Computed values

rhombohedral Hf3S2SeTe3 [#146] | rev-vdW-DF2 | N(E) within ~0.2 eV of EF: 0.230 states/eV per atom
Ti2CoAl5 [P4/mmm], at 3 GPa | r2SCAN | N(E) within ~0.2 eV of EF: 0.455 states/eV per atom | spin polarization near the Fermi level: -30.06 % | maximum site-projected spin moment: 1.394 Bohr magnetons
IrPt2Ge4 [C2/m] | SOGGA | N(E) within ~0.2 eV of EF: 0.266 states/eV per atom
tetragonal Li3RhO4 [#139] | r2SCAN | N(E) within ~0.2 eV of EF: 0.494 states/eV per atom | spin polarization near the Fermi level: 69.38 % | maximum site-projected spin moment: 1.073 Bohr magnetons
tetragonal TiNbMn2 [#123], on the lattice of HfNbMn2 | r2SCAN (remark: doubtful) | N(E) within ~0.2 eV of EF: 1.074 states/eV per atom | Fermi-surface average of vF: 3.881 10⁵ m/s | spin polarization near the Fermi level: -41.24 % | maximum site-projected spin moment: 2.898 Bohr magnetons
AuAg [R-3m] | HSE06 | N(E) within ~0.2 eV of EF: 0.240 states/eV per atom | Fermi-surface average of vF: 15.54 10⁵ m/s | energy relative to the I41/amd phase: 25.03 meV atom⁻¹
L12 PdCu3 [Pm-3m], -2% uniaxial strain along [001] | vdW-DF | N(E) within ~0.2 eV of EF: 0.347 states/eV per atom | Fermi-surface average of vF: 7.553 10⁵ m/s
orthorhombic Zr3NiO [#63] | r2SCAN | N(E) within ~0.2 eV of EF: 0.663 states/eV per atom
orthorhombic Ca2RuPdZn [#44] | PBEsol | N(E) within ~0.2 eV of EF: 0.604 states/eV per atom
Fe6In2N [P4/mmm] | PBEsol (remark: doubtful) | N(E) within ~0.2 eV of EF: 0.801 states/eV per atom | spin polarization near the Fermi level: -51.48 %
tetragonal RbMnP [#129] | rev-vdW-DF2 (remark: doubtful: this method may have relaxed the cell to another structure than the given one) | N(E) within ~0.2 eV of EF: 0.552 states/eV per atom | maximum site-projected spin moment: 2.702 Bohr magnetons | magnetocrystalline anisotropy energy E_MCA (positive favors an easy axis): 0.062 meV atom⁻¹ | Ku: 0.353 MJ/m³ | orbital magnetic moment of the most magnetic element: 0.006 Bohr magnetons; vs measured: ordered moment = 3.87 μB (powder, for Mn, 12.5 K, neutron diffraction)
tetragonal Sr2Zn3Al5 [#115], -3% biaxial strain in the (110) plane | HSE06 (remark: doubtful) | N(E) within ~0.2 eV of EF: 0.302 states/eV per atom